Calculated properties

Crystal, Space group, Case, Functional, Remark, Result, measured
STa6Te3, "Amm2, no. 38", uniaxial strain ∥ [010]: -2%, HSE06+D3(BJ), -, DOS within ~0.2 eV of EF 0.456 states/eV per atom; elastic strain energy 6.308 meV atom⁻¹; applied uniaxial stress (σ > 0 for tension) -5.313 GPa, -
NbCoIrSi2, I-4m2, -, GGA-PBEsol, -, frequency of the lowest Γ-point optical mode (negative values denote imaginary frequencies) 100.4 1/cm, -
LaY2HfO, P4/mmm, -, SCAN, -, calculated band gap 0.00 eV, -
Hg7MgSSe7, "P3m1, no. 156", -, r²SCAN, -, frequency of the lowest Γ-point optical mode (negative values denote imaginary frequencies) 13.10 1/cm, -
lanthanum lithium fluoride (LaLi5F8), "I-4m2, no. 119", -, HSE06, -, mean atomic volume 11.1 Å³ per atom, -
LaNi4Cu intermetallic, "F-43m, no. 216", -, SevenNet-0 (machine-learned potential), -, frequency of the lowest Γ-point optical mode (negative values denote imaginary frequencies) 45.84 1/cm, -
Ru2Co2Ni, P2/m, -, PBEsol+DMFT, -, largest screened d-shell local moment in the paramagnetic phase 1.079 μB; largest unscreened (instantaneous) d-shell local moment 1.702 μB; QP mass enhancement 2.296, -
HfO4Si, "I-4m2, no. 119", -, mBEEF, -, heat of formation -3.19 eV per atom, "HfO4Si (I41/amd): formation enthalpy = -2050 kJ/mol (powder, 298 K, drop solution calorimetry)"
calcium aluminum cobalt oxide (Ca4Al3CoO10), "C2, no. 5", -, HSE06, -, largest atomic spin magnetic moment 1.820 μB, -
Ti2GeAsTe2, P-4m2, -, LDA, without LO-TO splitting, highest-frequency Γ mode without LO–TO splitting 304 1/cm, -
TaW3Mo4 intermetallic, "Pmmm, no. 47", -, PET-OMat-S (machine-learned potential), -, mean atomic volume 16.2 Å³ per atom, -
calcium yttrium silver telluride (CaYAgTe3), "Cmcm, no. 63", -, BEEF-vdW, -, calculated band gap 0.88 eV, -